* orthorhombic Ag2Ga2Te3Se in #42: PET-MAD-S 1.6 (machine-learned potential) ΔE_f -0.4 eV per atom
* orthorhombic tungsten platinum germanide (WPt2Ge3) in #26: r2SCAN+SOC mean density of states in a window of roughly ±0.4 eV centred on E_F 0.229 states/eV per atom
* monoclinic Sc4GeO8 (100) in #12, t_film = 10.1 Å: HISS CBM depth below vacuum 3.6 eV
* HfTiSe3Te in Pm: HSE06+D3(BJ) mean density of states in a window of roughly ±0.2 eV centred on E_F 0.073 states/eV per atom
* kaolinite H4Al2Si2O9: r2SCAN+D3(BJ) mean atomic volume 9 Å³/atom; vs lab value: volume 9.67 Å³/atom (2 K, diffraction)
* monoclinic magnesium cadmium selenide (Mg2CdSe3) in #9, (010)-oriented surface, t_film = 12.7 Å: N12-SX ionization potential (IP) 6.6 eV
* WCo2Ni, (100) film, about 9 Å thick ({110} on the underlying tetragonal axes), with Pt for the outermost Co: GAM E_vac − E_F 5.0 eV
* Na4InRh3Se8 in R-3m: r²SCAN ΔE_f -0.9 eV per atom